DFT results

Crystal	Symmetry	Case	Functional	Remark	Result	expt.
body-centered cubic Sr	-	-	DFT (PBEsol)	-	VRH Poisson's ratio 0.271	Sr (α (A1), Fm-3m): Poisson's ratio 0.28 (298 K)
trigonal Se	P3_121	-	r²SCAN+D4	-	theoretical maximum gap around the Fermi energy 0.644 eV; theoretical E_LUMO − E_HOMO 0.644 eV	band gap 1.74 eV
GeC	-	freestanding sheet	hybrid DFT (HSE06)	-	electron affinity χ 2.42 eV	-
monoclinic In5GaSe4S2	Cm	freestanding sheet, number of layers: 2	HSE06@PBE	-	theoretical direct gap Eg,dir 1.852 eV	-
orthorhombic MgNiF4	Cmmm	(100) surface plane, 13.2 Å thick	DFT (PBEsol)	-	theoretical energy band gap 0.61 eV	-
3R-MoS2	R3m	freestanding sheet, number of layers: 2	HSE06@PBE	doubtful	ionization energy 5.53 eV	MoS2 (2H monolayer, P63/mmc): ionisation energy 6.02 eV (monolayer, UPS)
TiNbCN	P4/mmm	-	DFT (PBEsol)	-	electronic density of states near the Fermi level (within about 0.2 eV) 0.389 states/eV per atom; Fermi-surface average of vF 7.088 10⁵ m/s	-
Al2O3	-	(0001)-cut slab, about 9 Å thick, with scandium in place of the outermost aluminum	DFT (PBEsol)	-	theoretical energy band gap 1.89 eV	-
In3AuSn	Cm	(010) surface, 7.0 Å film	DFT (PBEsol)	-	surface energy per unit area 0.57 J m⁻²	-
orthorhombic Si3CGe2	Imm2	(100) surface plane, 3.6 Å thick	DFT (PBE)	-	average nearest-neighbour interatomic distance 2.000 Å; z_max − z_min of the slab's atomic positions 2.900 Å; shortest interatomic contact 1.807 Å	-
4H-SiC	-	-	PET-OMAD-S+D3(BJ) (machine-learned potential)	-	atomic volume 10.2 Å^3/atom	SiC (R3m): volume 10.36 Å³/atom (diffraction)
GeSb2Se4	-	Ge_Sb^0 center (site 2 of 2) in a sheet, 28-atom host supercell	rev-vdW-DF2	doubtful	WF 5.38 eV	-
cubic MnS2	Pa-3	(001) surface plane, 5.4 Å thick	DFT (r2SCAN)	-	WF 4.40 eV	-
monoclinic Tl2ZnICl3	P2_1	-	DFT (PBE)	doubtful	hole effective mass mh* harmonically averaged over directions 2.508 m_e	-
tetragonal RuCoPtNi	P4mm	(110) surface plane, 7.4 Å thick	MACE-MPA-0 (machine-learned potential)	-	surface energy per unit area 2.30 J m⁻²	-
orthorhombic ordered Mg0.5Zn0.5F2	Cmmm	H_i^0 center, biaxially strained by -2% in the (001) plane (tetragonal {001}), cell of 24 atoms	HSE06@PBE	doubtful	theoretical maximum gap around the Fermi energy 3.275 eV	-
trigonal InGaPAs	P3m1	(11-20) surface plane, 4.1 Å thick	HSE06@PBE	-	electron affinity χ 3.42 eV	-
zinc-blende AlN	-	(110) surface plane, 12.4 Å thick	PBE0@PBE	-	theoretical direct gap Eg,dir 4.927 eV	AlN (F-43m): smallest direct gap 5.93 eV (film, spectroscopic ellipsometry)
K4Br3Cl	Im-3m	-	PET-OMat-S (machine-learned potential)	-	Hill shear modulus 7.23 GPa; VRH Young's modulus 18.88 GPa; maximum zone-centre phonon frequency ω_max of the modelled cell 112.8 cm⁻¹; energy of mixing ΔE_mix (reference states: KCl and KBr, both in space group Pm-3m) 5.951 meV/atom; VRH Poisson's ratio 0.305; aggregate compressional wave velocity VP 3.031 km s⁻¹	-
hexagonal SnSSe	P6_3mc	freestanding sheet, number of layers: 2	MS2	doubtful	ionization energy 6.55 eV	-
cubic TiNbRu2	Fm-3m	Fe_Ru center, 1/16 substitution	DFT (PBE)	-	M_tot per cell 2.229 Bohr magnetons; largest on-site spin moment 1.977 Bohr magnetons	-
tetragonal Mg2SnSiN4	I-4	(100) surface plane, 9.5 Å thick	DFT (PBEsol)	doubtful: it includes the strain energy of another functional's geometry	surface energy per unit area 2.94 J m⁻²	-
Hf2TaNbC4	C2/m	-	SevenNet-l3i5 (machine-learned potential)	-	bulk elastic modulus 277 GPa	-
tetragonal Cu2CdTiS4	I-42m	Cd_Cu^0 center, 32-atom host supercell, chemical potentials taken from the elemental phases	DFT (PBEsol)	-	E_f 0.32 eV	-
tetragonal Na2Au	I4/mcm	-	DFT (PBE)	-	electronic density of states near the Fermi level (within about 0.2 eV) 0.308 states/eV per atom	-
rhombohedral HfSiC2	R3m	(11-20) surface plane, 8.3 Å thick	DFT (PBE)	-	theoretical direct gap Eg,dir 0.835 eV	-
Mg2TiGeO6	R3	In substituting for Ge, 1 in 4	DFT (PBE)	-	lattice constant a 5.108 Å; unit cell dimension c 14.04 Å; average distance from the dopant site to its 6 nearest neighbors 2.166 Å; relative variation of the volume per atom 2.693 %	-
alpha-Hf	-	(11-20) surface plane, 8.0 Å thick	DFT (PBE)	-	WF 3.16 eV	Hf (hcp, P63/mmc): work function 3.9 eV (photoemission)
orthorhombic MoSSe	Imm2	freestanding sheet, number of layers: 2	optB88-vdW	doubtful	effective mass of electrons 0.60 m_e	-
InGa3Al2P2As4	P1	-	PET-MAD-S 1.6 (machine-learned potential)	-	E_form -0.50 eV atom⁻¹	-
coloradoite (HgTe)	-	-	PBE+D3(BJ)	-	theoretical energy band gap 0.00 eV	band gap 0.0 eV (300 K)
monoclinic ordered W0.5Mo0.5S2	Pm	freestanding sheet, number of layers: 2	PBE+D3(BJ)	-	cleavage energy Ecl 0.56 J m⁻²	-